| compound | symmetry | case | functional | remark | result | observed |
|---|---|---|---|---|---|---|
| claudetite (As$_2$O$_3$) | P2$_1$/c | free-standing 2D crystal, thickness of 2 layers | PBE+D3(BJ) | - | average nearest-neighbor distance ⟨d$_{NN}$⟩ 1.812 Å; thickness excluding van der Waals radii 10.41 Å; mean interlayer spacing ⟨d⟩ 6.465 Å | - |
| trigonal Ba$_2$O$_9$SrZr$_3$ | P-3m1 | - | HSE06@PBE | - | theoretical band-gap energy 5.03 eV | - |
| orthorhombic Al$_3$In$_2$Sb$_5$ | Imm2 | - | rev-vdW-DF2 | - | m$_h$* (harmonic average over directions) 0.292 m0 | - |
| rhombohedral Al$_4$As$_4$GaSb | R3m | (11-20) facet, 4.1 Å thick film | PBEsol | - | electron affinity (EA) 3.78 eV | - |
| monoclinic CGe$_3$O$_{16}$Si$_4$ | C2 | - | MACE-MPA-0 (machine-learned potential) | - | G$_H$ 37.26 GPa; E$_{Hill}$ 77.66 GPa; maximum zone-centre vibrational frequency of the computational cell 1100 1/cm; mixing energy relative to GeSiO$_4$ and CSiO$_4$ in the C2221 structure 19.29 meV atom⁻¹ | - |
| rhombohedral AuIn$_4$Pt | R-3m | - | PBE | - | electronic density of states near the Fermi level (within about 0.2 eV) 0.381 states/eV per atom; G$_H$ 23.86 GPa; E$_{Hill}$ 64.16 GPa; elastic stiffness c11 102.2 GPa; elastic stiffness c12 52.94 GPa; elastic stiffness c13 51.84 GPa | - |
| orthorhombic Cu$_2$MnSn | Cmcm | (001) facet, 6.5 Å thick film | PBEsol | - | electronic density of states near the Fermi level (within about 0.2 eV) 0.541 states/eV per atom; largest on-site spin moment 3.714 μB | - |
| monoclinic Ge$_2$MoSi$_2$W | C2/m | (100) facet, 16.0 Å thick film | r2SCAN | doubtful: it includes the strain energy of another functional's geometry | surface energy σ 2.01 J m⁻² | - |
| hexagonal AsCr$_2$Sb | P-6m2 | (11-20) facet, 7.6 Å thick film | PBE | - | total magnetic moment per atom 1.45 μ_B/atom | - |
| trigonal As$_2$In$_3$Sb | P3m1 | Ge atom occupying a Sb lattice site (Ge$_{\mathrm{Sb}}$), 1 of 4 replaced | PBEsol | - | ΔE$_{sub}$ 0.52 eV | - |
| orthorhombic BaO$_6$Ru$_2$Sr | Amm2 | N atom occupying an O lattice site (N$_{\mathrm{O}}$) (site 2 of 4), 1 of 18 replaced | LDA | doubtful | total magnetization of the cell 0.002 μB | - |
| GaAs | P3m1 | Ge substituting for Ga, 1 in 18 | PBEsol | - | a 4.033 Å; lattice parameter c 6.594 Å; mean dopant–neighbour distance over the 4 closest atoms 2.496 Å; change in average atomic volume 0.969 % | - |
| FeSi-type RuSi | - | (001) facet, 7.1 Å thick film | PBE | - | surface energy σ 2.13 J m⁻² | - |
| AlBN2 | P3m1 | (11-20) surface, 7.1 Å film | PET-MAD-S 1.6+D3(BJ) (machine-learned potential) | - | surface energy σ 1.36 J m⁻² | - |
| monoclinic HfS$_3$TeZr | Cm | free-standing 2D crystal, 1-layer | PBE | doubtful | electronic density of states near the Fermi level (within about 0.2 eV) 0.116 states/eV per atom | - |
| MgAgAs-type AuScSn | - | (110) facet, 11.3 Å thick film | PBEsol | - | work function φ 4.21 eV | - |
| wurtzite CGe | - | (10-10) facet, H-terminated 16.9 Å slab | PBE | - | theoretical smallest direct gap 2.473 eV | - |
| Ag | - | film, in (0001) orientation,, ~7 Å thick, outermost Ag replaced by Au | RPBE | - | electronic density of states near the Fermi level (within about 0.2 eV) 0.309 states/eV per atom | - |
| Ga$_4$In$_2$S$_5$Se | - | free-standing 2D crystal | PBE+D3 | doubtful | IP 5.81 eV | - |
| C$_2$NbSi | - | film, in (11-20) orientation,, ~8 Å thick, outermost Nb replaced by Ti | optB88-vdW | - | work function φ 3.97 eV | - |
| CuPt-ordered GaInSb$_2$ | - | (11-20) facet, 6.8 Å thick film | HSE06 | - | electron affinity (EA) 4.29 eV | - |
| monoclinic C$_3$O$_8$Sn | C2 | Al atom occupying a C lattice site (Al$_{\mathrm{C}}$) (site 2 of 2), 1 of 6 replaced | PBEsol | - | a 6.258 Å; unit cell dimension b 6.310 Å; lattice parameter c 6.464 Å; mean dopant–neighbour distance over the 4 closest atoms 1.740 Å; change in average atomic volume 12.70 % | - |
| HfTiC2 | R-3m | - | PBE | - | a 3.188 Å; lattice parameter c 15.54 Å; theoretical density 9.124 g/cm³; average nearest-neighbor distance ⟨d$_{NN}$⟩ 2.232 Å; shortest nearest-neighbor distance 2.214 Å | - |
| trigonal AlAs$_2$In$_3$N$_2$ | P3m1 | - | PBE | - | electronic density of states near the Fermi level (within about 0.4 eV) 0.221 states/eV per atom | - |
| rhombohedral BiFeMnO$_6$Ru | R3 | - | PBEsol | not the ground state | atomic volume 11.3 Å³/atom | - |
| cubic BaO$_3$Zr | Pm-3m | - | HSE06@PBE | - | theoretical max. energy gap near E$_F$ 4.979 eV; theoretical E$_{gap}$ (HOMO-LUMO) 4.979 eV | band gap 5.0 eV (perovskite, powder, optical spectroscopy) |
| trigonal Pt$_4$SSe$_6$Te | P3m1 | Bi atom occupying a Se lattice site (Bi$_{\mathrm{Se}}$) (site 3 of 6), 1 of 24 replaced | GFN1-xTB (tight binding) | - | electronic density of states near the Fermi level (within about 0.4 eV) 0.364 states/eV per atom | - |
| orthorhombic N$_2$NbTa | Pmm2 | Sb atom occupying a Ta lattice site (Sb$_{\mathrm{Ta}}$), doped with 12.5% Sb, biaxially strained by -1% in the (010) plane ({11-20} in parent hexagonal indices) | PBE | - | a 2.862 Å; unit cell dimension b 2.994 Å; lattice parameter c 5.069 Å; mean dopant–neighbour distance over the 6 closest atoms 2.365 Å; change in average atomic volume 0.666 % | - |
| trigonal HgS$_3$Se$_3$Zn$_5$ | P3m1 | - | LDA | - | theoretical max. energy gap near E$_F$ 0.862 eV; theoretical E$_{gap}$ (HOMO-LUMO) 0.862 eV | - |
| cubic Rh | Fm-3m | (111) facet, 4.4 Å thick film | vdW-DF-C09 | doubtful | electronic density of states near the Fermi level (within about 0.2 eV) 1.866 states/eV per atom | - |
| monoclinic O$_2$Zr | - | (010) facet, 10.5 Å thick film | MACE-MPA-0 (machine-learned potential) | - | surface energy σ 2.12 J m⁻² | O2Zr (monoclinic, P21/c): mean surface energy 1.9 J/m² (surface enthalpy, derived from calorimetric data) |
| trigonal AsCl$_5$Mg$_4$ | P31m | Te atom occupying a Cl lattice site (Te$_{\mathrm{Cl}}$) (site 2 of 2), 1 of 15 replaced | PET-OMat-S (machine-learned potential) | - | ΔE$_{sub}$ 2.53 eV | - |